{"compound": "CoCrGe2", "space_group": "P21", "method": "DFT-PBE", "average volume per atom [A^3/atom]": 13.1}
{"compound": "rhombohedral ScAlO3", "space_group": "R-3, no. 148", "system": "R3 order with 57% unlike pairs", "method": "rigid-ion Morse (force field)", "average volume per atom [A^3/atom]": 10.0, "experimental value": "ScAlO3 (Pnma): volume 9.30 Å³/atom (293 K, diffraction)"}
{"compound": "rhombohedral Sc4Al3N7", "space_group": "R-3m, no. 166", "system": "+2% biaxial strain in the (0001) plane", "method": "DFT-PBEsol", "average volume per atom [A^3/atom]": 10.3}
{"compound": "trigonal HfSiC2", "space_group": "P3m1, no. 156", "method": "DFT-r2SCAN", "average volume per atom [A^3/atom]": 13.0}
{"compound": "Ge2BiSbTe5", "space_group": "Cm", "method": "DFT-PBE", "average volume per atom [A^3/atom]": 33.1}
{"compound": "cubic Ca3NAs", "method": "DFT-PBE", "average volume per atom [A^3/atom]": 21.7, "experimental value": "Ca3NAs (Pnma): volume 21.59 Å³/atom (diffraction)"}
{"compound": "GeSi2O6", "space_group": "C2", "method": "rigid-ion Morse (force field)", "average volume per atom [A^3/atom]": 13.7}
{"compound": "orthorhombic Si5CGe4", "space_group": "Imm2, no. 44", "system": "+0.5% biaxial strain in the (001) plane", "method": "GFN1-xTB (tight binding)", "average volume per atom [A^3/atom]": 20.2}
{"compound": "YNbO4", "space_group": "P-4m2", "system": "at 15 GPa", "method": "SevenNet-0 (machine-learned potential)", "remark": "doubtful", "average volume per atom [A^3/atom]": 10.8, "experimental value": "YNbO4 (C2/c) at ambient pressure: volume 12.22 Å³/atom (diffraction)"}
{"compound": "hexagonal MgS", "space_group": "P6_3mc, no. 186", "system": "-2% biaxial strain in the (0001) plane", "method": "PET-OMat-S (machine-learned potential)", "average volume per atom [A^3/atom]": 22.5, "experimental value": "unstrained MgS (Fm-3m): volume 17.61 Å³/atom (diffraction)"}
{"compound": "tetragonal NaAgSe", "space_group": "P4/nmm, no. 129", "method": "DFT-PBEsol", "average volume per atom [A^3/atom]": 21.2}
{"compound": "tetragonal PrMnO2S", "space_group": "P4/mmm, no. 123", "method": "DFT-PBE", "average volume per atom [A^3/atom]": 14.5}
{"compound": "trigonal ReMoS2Te2", "space_group": "P3m1, no. 156", "method": "r²SCAN+rVV10", "average volume per atom [A^3/atom]": 21.1}
{"compound": "ZrO2", "space_group": "P42/nmc", "system": "+1.2% biaxial strain in the (001) plane", "method": "optB88-vdW", "average volume per atom [A^3/atom]": 11.7, "experimental value": "unstrained ZrO2 (P42/nmc): volume 11.13 Å³/atom (diffraction)"}
{"compound": "monoclinic AgCu2In", "space_group": "Pm, no. 6", "method": "DFT-r2SCAN", "average volume per atom [A^3/atom]": 15.5}
{"compound": "MgScGaSnN4", "space_group": "Pm", "system": "+1.2% biaxial strain in the (100) plane", "method": "PET-OMAD-S (machine-learned potential)", "average volume per atom [A^3/atom]": 13.5}
{"compound": "cubic SrTiO3", "space_group": "Pm-3m, no. 221", "system": "+1.5% uniaxial strain along [111]", "method": "optB88-vdW", "average volume per atom [A^3/atom]": 12.2, "experimental value": "unstrained SrTiO3 (Pm-3m): volume 11.85 Å³/atom (diffraction)"}
{"compound": "tetragonal HfZrO4", "space_group": "I4_1/a, no. 88", "system": "+0.5% uniaxial strain along [001]", "method": "DFT-PBE", "average volume per atom [A^3/atom]": 11.4}
{"compound": "SnGeSiCO8", "space_group": "Imm2", "method": "DFT-r2SCAN", "average volume per atom [A^3/atom]": 11.7}
{"compound": "rhombohedral Zn3InGaO6", "space_group": "R3m, no. 160", "system": "+3.6% uniaxial strain along [1-100]", "method": "DFT-PBEsol", "average volume per atom [A^3/atom]": 11.9}
{"compound": "GdScIr4", "space_group": "F-43m", "method": "PET-OMat-S (machine-learned potential)", "average volume per atom [A^3/atom]": 17.6}
{"compound": "cubic LaZn", "space_group": "Pm-3m, no. 221", "method": "DFT (LDA)", "average volume per atom [A^3/atom]": 24.2, "experimental value": "volume 26.37 Å³/atom (diffraction)"}
{"compound": "orthorhombic TiTaNbAl9", "space_group": "Fmm2, no. 42", "method": "RPBE", "average volume per atom [A^3/atom]": 16.1}
{"compound": "orthorhombic Ag5CdAl2", "space_group": "Pmm2, no. 25", "method": "DFT-PBEsol", "average volume per atom [A^3/atom]": 16.6}
{"compound": "tetragonal CuNi3Zn4", "space_group": "I4/mmm, no. 139", "system": "-0.8% biaxial strain in the (001) plane", "method": "DFT-r2SCAN", "average volume per atom [A^3/atom]": 11.8}
{"compound": "orthorhombic B8N6PAs", "space_group": "Pmm2, no. 25", "method": "PBE+D3(BJ)", "average volume per atom [A^3/atom]": 10.6}
{"compound": "tetragonal LiH2N", "space_group": "I-4, no. 82", "method": "PBE+D3(BJ)", "average volume per atom [A^3/atom]": 7.4, "experimental value": "volume 8.13 Å³/atom (diffraction)"}
{"compound": "PbSb2O6-type SrSb2O6", "space_group": "P-31m", "system": "-1.5% biaxial strain in the (0001) plane", "method": "DFT-PBE", "average volume per atom [A^3/atom]": 14.8, "experimental value": "unstrained SrSb2O6 (P-31m): volume 14.35 Å³/atom (294 K, diffraction)"}
{"compound": "tetragonal GeBi2S2Te2", "space_group": "I-4m2, no. 119", "system": "at 2 GPa", "method": "DFT-r2SCAN", "average volume per atom [A^3/atom]": 28.8}
{"compound": "Bi2SiO5", "space_group": "Cmc21", "method": "PET-OMat-S (machine-learned potential)", "average volume per atom [A^3/atom]": 14.5}
{"compound": "CoPt2Ni", "space_group": "Cmmm", "system": "+1% biaxial strain in the (010) plane", "method": "DFT-PBE", "average volume per atom [A^3/atom]": 13.6}
{"compound": "orthorhombic MgZn2O3", "space_group": "Cmc2_1, no. 36", "method": "DFT-PBEsol", "average volume per atom [A^3/atom]": 11.9}